NiSeS(001) surface (space group P2<sub>1</sub>3, No. 198), film thickness 5.7 Å; r2SCAN; surface energy γ: 0.27 J m-2
HfZr2MoC4 (space group R3m); MACE-MPA-0 (machine-learned potential); elastic tensor component C<sub>44</sub>: 193.6 GPa; polycrystalline Poisson's ratio ν (Hill average): 0.249; polycrystalline P-wave velocity: 7.845 km s⁻¹; polycrystalline shear wave velocity: 4.532 km s⁻¹; Debye temperature Θ<sub>D</sub> from the average sound velocity: 649.1 K
Co<sub>4</sub>Pt<sub>5</sub>Ni(110) surface (space group P4/mmm, No. 123), film thickness 5.7 Å; r2SCAN; calculated VBM–CBM gap: 0.00 eV
TiNbMo<sub>2</sub>N<sub>4</sub> (space group P-6m2, No. 187); r2SCAN+SOC; volume: 10.1 Å³ per atom
Zr<sub>3</sub>In<sub>2</sub>Al(110) surface (space group P4/mmm, No. 123), film thickness 6.5 Å; PBEsol; surface energy γ: 1.52 J m-2
CdS (space group P42/mnm); PBEsol; volume: 26.1 Å³ per atom; vs experimental value: CdS (F-43m): volume = 24.81 Å³/atom (diffraction)
Rh<sub>2</sub>InP (space group Pmmn, No. 59); PBEsol; DOS within ~0.2 eV of E<sub>F</sub>: 0.293 states/eV per atom; Hill shear modulus: 69.87 GPa; Hill Young's modulus E<sub>H</sub>: 183.4 GPa; polycrystalline Poisson's ratio ν (Hill average): 0.312; polycrystalline P-wave velocity: 5.311 km s⁻¹; polycrystalline shear wave velocity: 2.774 km s⁻¹
MgLa2Ni4Sb3 (space group P-4m2), neutral Mg-on-Sb antisite (5-fold site), 30-atom cell; PBEsol; DOS within ~0.4 eV of E<sub>F</sub>: 0.609 states/eV per atom
ZrTiN (space group C2/m); PBEsol; Debye temperature Θ<sub>D</sub> from the average sound velocity: 473.5 K
RuGeSi(001) surface (space group P4/nmm, No. 129), film thickness 16.1 Å; vdW-DF2; vacuum work function: 4.74 eV
HfNAt (space group Pmmn, No. 59); rVV10 (remark: without LO-TO splitting); ω<sub>max</sub>(Γ): 632 1/cm
LaNbMnGe<sub>2</sub>(100) surface (space group I-4m2, No. 119), film thickness 4.0 Å; PBEsol; surface energy γ: 1.69 J m-2
ScPoBr (space group Pmmn, No. 59), nanosheet, N = 2 layers; LDA; E<sub>vac</sub> − E<sub>CBM</sub>: 4.82 eV
Pb<sub>7</sub>SnS<sub>6</sub>Se<sub>2</sub> (space group P-1, No. 2), Pb-site Bi (next to 5 S and 1 Se), substituted fraction x = 1/14; LDA (remark: doubtful: it includes the strain energy of another functional's geometry); ΔE<sub>sub</sub>: 0.79 eV
Ga<sub>3</sub>Al<sub>2</sub>Sb<sub>5</sub> (space group C2, No. 5); SOGGA; calculated VBM–CBM gap: 0.64 eV; vs experimental value: Al0.4Ga0.6Sb (alloy, F-43m): band gap = 1.16 eV (300 K, cast ingot, p-type 8.6e17 to 2.8e18 cm-3, optical)
Nb<sub>6</sub>AlGa (space group Pm-3, No. 200); PBEsol+DMFT; calculated VBM–CBM gap: 0.00 eV
RaSr<sub>2</sub>S<sub>3</sub> (space group P-3m1, No. 164), neutral missing S atom (next to 6 Sr), relative to the pure elements, supercell of 24 atoms; r2SCAN+D3(BJ); formation energy E<sub>f</sub>: 5.59 eV
Rb3RhF6 (space group P-3m1); SevenNet-0 (machine-learned potential); volume: 23.6 Å³ per atom
Mg2Al2Se3Te2 (space group P-3m1), neutral Te vacancy, 63-atom cell, from the pure elements; PET-OMat-S (machine-learned potential) (remark: doubtful: it includes the strain energy of another functional's geometry); formation energy E<sub>f</sub>: 2.49 eV
Sc<sub>3</sub>O (space group P6<sub>3</sub>/mcm, No. 193), neutral missing Sc atom, periodic cell with 24 atoms; HSE06; DOS within ~0.4 eV of E<sub>F</sub>: 0.728 states/eV per atom
Ca<sub>2</sub>Au<sub>3</sub>InGa<sub>4</sub> (space group P-4m2, No. 115), Ga-site Cd (site 1 of 3), doped with 25% cadmium; HISS; DOS within ~0.4 eV of E<sub>F</sub>: 0.347 states/eV per atom
LaFe<sub>2</sub>PN(100) surface (space group Cmcm, No. 63), film thickness 3.7 Å; r2SCAN; calculated VBM–CBM gap: 0.00 eV
InGaSSe (space group C2/m, No. 12); HSE06+D3(BJ); calculated widest band gap in the vicinity of the Fermi level: 1.816 eV; calculated energy of the lowest unoccupied state relative to the highest occupied state: 1.816 eV
Y<sub>3</sub>Co<sub>7</sub>Si<sub>2</sub> (space group C2/m, No. 12), Si-site Ga, substituted fraction x = 1/6; r2SCAN+rVV10; DOS within ~0.4 eV of E<sub>F</sub>: 0.718 states/eV per atom; DOS spin polarization near E<sub>F</sub>: -33.59 %; total magnetization of the cell: 20.49 Bohr magnetons; highest spin magnetic moment among all atomic sites: 1.837 Bohr magnetons